Computed values

r²SCAN+D3(BJ) predicts that fcc Xe has a mean atomic volume of 61 Å^3/atom. GGA-PBEsol predicts that CaMnSb2 [No. 129] has a mean atomic volume of 24 Å^3/atom. r²SCAN predicts that Fe4Pt3Pd [No. 12] has a mean atomic volume of 14 Å^3/atom. PET-OMAD-S (machine-learned potential) gives Pt7Cu [No. 225] (at 10 gigapascals) a mean atomic volume of 14 Å^3/atom. When Pt7Cu (Fm-3m) at ambient pressure is measured, the volume is 14.77 Å³/atom (diffraction). r²SCAN gives Ti3Ir2NiPb2Si [No. 38] a mean atomic volume of 17 Å^3/atom. rVV10 predicts that C12H16CdN2O8 [No. 12] (at 1.5 gigapascals) has a mean atomic volume of 9 Å^3/atom. In experiments on C12H16CdN2O8 (C2/m) at ambient pressure, the volume is 9.86 Å³/atom (293 K, diffraction). HSE gives LaCuAuGe2 [No. 119] a mean atomic volume of 20 Å^3/atom. DFT-LDA gives BaSrCuP2 [No. 36] (remark: doubtful: it relaxed to a cell whose proportions differ from the given one's by over 8%) a mean atomic volume of 25 Å^3/atom. PET-OMat-S (machine-learned potential) gives CaSnN2 [Pmmn] a mean atomic volume of 16 Å^3/atom. GGA-PBEsol predicts that VRu7 [No. 225] has a mean atomic volume of 13 Å^3/atom. r²SCAN gives BaSbO3 [No. 12] (+1.5% strain applied along the [001] axis) a mean atomic volume of 15 Å^3/atom. SevenNet-l3i5 (machine-learned potential) gives MoPtTi [No. 65] (remark: doubtful: it relaxed to a cell whose proportions differ from the given one's by over 8%) a mean atomic volume of 16 Å^3/atom. rev-vdW-DF2 gives SiNH6F [R3m] (at 1 GPa) a mean atomic volume of 10 Å^3/atom. PET-OMat-S (machine-learned potential) gives MoWSb3 [No. 8] (at 2 gigapascals) a mean atomic volume of 21 Å^3/atom. GGA-PBEsol predicts that FeSnSi2 [No. 63] has a mean atomic volume of 15 Å^3/atom. GGA-PBEsol predicts that MgCu2F8 [I422] has a mean atomic volume of 11 Å^3/atom. MACE-MPA-0 (machine-learned potential) predicts that Sr2Rh4NiBi3 [No. 115] has a mean atomic volume of 23 Å^3/atom. rev-vdW-DF2 gives NbSe2 [No. 186] (-0.5% strain applied along the [11-20] axis) a mean atomic volume of 22 Å^3/atom. As measured, unstrained NbSe2 (P-6m2) has a volume of 21.56 Å³/atom (diffraction). GGA-PBEsol predicts that ZnAl2O4 spinel [No. 227] (-0.5% strain applied along the [110] axis) has a mean atomic volume of 9 Å^3/atom. Measurements on unstrained ZnAl2O4 (Fd-3m) find a volume of 9.46 Å³/atom (diffraction). PET-OMAD-S (machine-learned potential) gives Cd4Sb2Te [No. 139] a mean atomic volume of 32 Å^3/atom. r²SCAN gives WRu5Al4 [P4/mmm] a mean atomic volume of 14 Å^3/atom. WC predicts that Sr2RuAuZn6 [No. 12] has a mean atomic volume of 21 Å^3/atom. GGA-PBEsol predicts that SrNa2SiTe4 [I222] has a mean atomic volume of 33 Å^3/atom. r²SCAN+rVV10 predicts that As4SeS2 [R-3m] has a mean atomic volume of 22 Å^3/atom. GGA-PBEsol predicts that Ti4AlN3 [P63/mmc] (+2% biaxial strain in the (10-10) plane) has a mean atomic volume of 11 Å^3/atom. In the lab, unstrained Ti4AlN3 (P63/mmc) shows a volume of 11.33 Å³/atom (diffraction). GGA-PBEsol gives CrFe2Co [No. 119] (remark: doubtful) a mean atomic volume of 10 Å^3/atom. r²SCAN predicts that Ca3GeSe4 [No. 123] has a mean atomic volume of 25 Å^3/atom. PET-OMat-S (machine-learned potential) gives Mg4TiSnO8 [No. 2] (under biaxial strain of -1% in the (001) plane) a mean atomic volume of 12 Å^3/atom. GGA-PBEsol gives HfSn3O8 [Cmmm] a mean atomic volume of 12 Å^3/atom. PET-OMAD-S (machine-learned potential) predicts that ordered Cd0.5Zn0.5Te [No. 115] (+1% strain applied along the [110] axis) has a mean atomic volume of 31 Å^3/atom. GGA-PBEsol predicts that Ca2HfNb3Ir4 [No. 21] (at 4 gigapascals) has a mean atomic volume of 20 Å^3/atom. r²SCAN+D3(BJ) predicts that As8S9 [No. 166] has a mean atomic volume of 21 Å^3/atom. In experiments on As8S9 (P2/c), the volume is 24.85 Å³/atom (diffraction).